Calculated properties

[DFT-PBE] Ca4AsSbO(100) (No. 107), 6.8 Å film (remark: doubtful: it includes the strain energy of another functional's geometry): surface energy = 0.88 J/m²
[rev-vdW-DF2] Ge2Al2S5 (No. 164), 2D form, 1 layer: cleavage energy = 0.31 J/m²
[DFT-r2SCAN] WGe (P213), P substituting for Ge, 6.25% P: lattice constant a = 4.963 Å, mean distance from the doped site to its 13 nearest neighbours = 2.825 Å, change in volume per atom = -0.441 %
[DFT-PBEsol] gamma-TaNO(001), 12.8 Å film: surface energy = 1.26 J/m²
[DFT (LDA)] thortveitite-type In2Ge2O7 (C2/m), N substituting for O (site 2 of 3), 14.3% N: net spin moment of the cell = 1 μB, largest spin moment on one atom = 0.541 μB
[DFT-PBE] AlB2-type VB2 (P6/mmm): volume = 7.8 Å³ per atom; vs measured: volume = 7.93 Å³/atom (295 K, diffraction)
[PET-OMat-S (machine-learned potential)] AlNiRuTi(110) (No. 99), 8.7 Å film: surface energy = 1.89 J/m²
[DFT-r2SCAN] AlPbGeH (No. 156): density of states within about 0.4 eV of the Fermi level = 0.128 states/eV per atom, highest zone-centre vibration of the computed cell = 1418 cm⁻¹
[DFT (LDA)] NiCoFe2 (No. 123): magnetic moment = 1.86 μB per atom
[SevenNet-l3i5 (machine-learned potential)] LuY3O6 (No. 146), V_Y^{×} (site 3 of 3), 30-atom cell, from the pure elements: formation energy = 12.73 eV
[DFT-r2SCAN] SiGe7 (No. 8): density of states within about 0.4 eV of the Fermi level = 0.034 states/eV per atom
[Stillinger-Weber (force field)] Hg2SSe (No. 156): volume = 26.6 Å³ per atom
[DFT-PBE] Hg2PBr (R3m): density of states within about 0.2 eV of the Fermi level = 0.126 states/eV per atom
[DFT-PBEsol] Bi3Sr2Rb5 (No. 139): formation energy = -0.53 eV per atom
[DFT-PBEsol] WCoP(001) (No. 62), 13.4 Å film: work function = 4.41 eV
[HSEsol] MgScSe2I (I-4m2), Zr substituting for Sc, 1 in 5: calculated widest gap near the Fermi level = 1.780 eV, calculated gap between filled and empty levels = 0.685 eV, net spin moment of the cell = 0.998 μB, largest spin moment on one atom = 0.624 μB
[DFT-PBE] VC, (001) film, about 8 Å thick, with W for the outermost V: work function = 4.40 eV
[DFT-PBE] Li2AsPSe4 (P1): hole mass (harmonic mean over directions) = 0.568 m_e, shear modulus (Hill average) = 13.83 GPa, Young's modulus (Hill average) = 33.52 GPa, highest zone-centre vibration of the computed cell = 369.8 cm⁻¹, energy of mixing from LiAsSe2 and LiPSe2 in the Cc structure = 1.095 meV/atom, Poisson's ratio (Hill average) = 0.212
[MACE-MPA-0 (machine-learned potential)] Cr2TaNbO8 (Imm2): transverse speed of sound in a polycrystal = 3.728 km/s, elastic Debye temperature = 553.5 K
[DFT-PBEsol] hexagonal gadolinium(III) oxide(0001) (No. 164), 17.5 Å film: surface energy = 0.86 J/m²
[DFT-PBEsol] YB2C2 (No. 127): bulk modulus = 186 GPa; vs measured: bulk modulus = 116 GPa (polycrystal)
[DFT-PBEsol] Cu3Au-type Ir3Zr(111), 13.8 Å film: density of states within about 0.2 eV of the Fermi level = 0.966 states/eV per atom
[vdW-DF-C09] nickel monosilicide(100) (No. 59), 10.4 Å film: density of states within about 0.2 eV of the Fermi level = 0.353 states/eV per atom
[HSE06@PBE] GaAlO3 (R-3), (0001) surface, 8.9 Å film: calculated band gap = 5.23 eV; vs measured: GaAlO3 (alloy, R-3c): band gap = 6.45 eV (film, XPS energy-loss onset)